beta-CoGa: theory against experiment

Formation energy. Calculations give -0.259 eV/atom with OFR2, -0.241 eV/atom with optPBE-vdW, -0.4 eV/atom with LDA, -0.028 eV/atom with LAK, -0.189 eV/atom with r2SCAN, -0.383 eV/atom with TM, -0.252 eV/atom with PBE, -0.294 eV/atom with MACE-MPA-0 (machine-learned potential), -0.275 eV/atom with PW91, -0.269 eV/atom with PET-OMat-S (machine-learned potential), -0.331 eV/atom with PBEsol, -0.228 eV/atom with RPBE, -0.065 eV/atom with HSE06 and -0.213 eV/atom with rSCAN. Experiment gives -71 kJ/mol, or -0.37 eV/atom (formation enthalpy, B2).

Lattice constant a. Calculations give 2.844 Å with r2SCAN, 2.883 Å with PBE and 2.84 Å with PBEsol. Experiment gives 2.875 Å (B2), 2.878 Å (diffraction), 2.882 Å (CsCl type) and 2.88 Å (CsCl type).

Volume. Calculations give 11.98 Å³/atom with PBE, 11.12 Å³/atom with LDA, 11.42 Å³/atom with AM05, 11.5 Å³/atom with r2SCAN, 12.28 Å³/atom with revPBE, 11.5 Å³/atom with r²SCAN+SOC, 11.45 Å³/atom with PBEsol, 11.44 Å³/atom with HSE06, 12.3 Å³/atom with RPBE, 11.97 Å³/atom with MACE-MPA-0 (machine-learned potential), 11.97 Å³/atom with CHGNet 0.3.0 (machine-learned potential), 11.35 Å³/atom with OFR2, 11.43 Å³/atom with PET-MAD-S 1.6 (machine-learned potential) and 11.46 Å³/atom with PET-OMAD-S (machine-learned potential). Experiment gives 11.92 Å³/atom (diffraction) and 11.98 Å³/atom (diffraction).